B2 Ca1 O8 Si2 (Pnma) | r2SCAN0 | total (electronic + ionic) dielectric constant: 6.7; vs experiment: static permittivity = 6.74 (by parallel-plate capacitance, on a single crystal)
beta-RuP4 (P-1) | r2SCAN-L | formation energy: -0.46 eV atom⁻¹
silver gallium telluride (I4̄2d) | MS2 | lattice parameter a: 6.290 angstrom | lattice parameter c: 12.090 angstrom; vs experiment: a = 6.301, c = 11.96 Å (chalcopyrite, 298 K)
scheelite-type europium(II) tungstate | r2SCAN meta-GGA | spin moment of europium: 6.66 Bohr magnetons | spin moment of tungsten: 0.06 Bohr magnetons
Heusler Ni₂TiIn | rVV10 | net spin moment: 0.00 μB/atom
indium(III) telluride (Imm2) | DFT (PBEsol) | formation energy: -0.25 eV atom⁻¹; vs experiment: In2Te3 (F-43m): formation enthalpy = -191.7 kJ/mol
sylvanite (AgAuTe₄) | r2SCAN+D4 | cell volume per atom: 28.7 Å3/atom; vs experiment: volume = 27.81 Å³/atom (diffraction)
alpha-cadmium phosphide | revPBE+D3 | lattice parameter a: 8.710 angstrom | lattice parameter c: 12.128 angstrom; vs experiment: a = 8.77 Å (tP40)
orthorhombic potassium perchlorate | r2SCAN meta-GGA | formation energy: -0.74 eV atom⁻¹; vs experiment: formation enthalpy = -433 kJ/mol, or -0.748 eV/atom (298 K)
Ge3 Mo5 (P6₃/mcm) | HSE06 hybrid DFT | spin moment of molybdenum: 0.50 Bohr magnetons
cubic strontium fluoride (Fm3̄m) | revTPSS | formation energy: -3.91 eV atom⁻¹; vs experiment: formation enthalpy = -1215 kJ/mol (298 K)
Bi4 Pb7 Se13 (C2/m) | revPBE+D3 (remark: D3 may have made this false) | formation energy: -0.48 eV atom⁻¹
L12 Fe₃Pt (Pm3̄m) | HSE06+D3 | net spin moment: 2.44 μB/atom; vs experiment: saturation moment per atom = 2.24 μB (Cu3Au type, 0 K, ordered state)
vanadium aluminum carbide MAX phase | DFT (PBEsol) | incompressibility: 184 GPa; vs experiment: bulk modulus = 201 GPa (MAX phase)
U3Si (I4/mcm) | vdW-DF2 (remark: in its own antiferromagnetic order) | net spin moment: 0.00 μB/atom
NaCl-type uranium nitride | revTPSS | formation energy: -1.34 eV atom⁻¹; vs experiment: formation enthalpy = -72.4 kcal/mol (298 K, average of fluorine and oxygen calorimetry values, combustion calorimetry)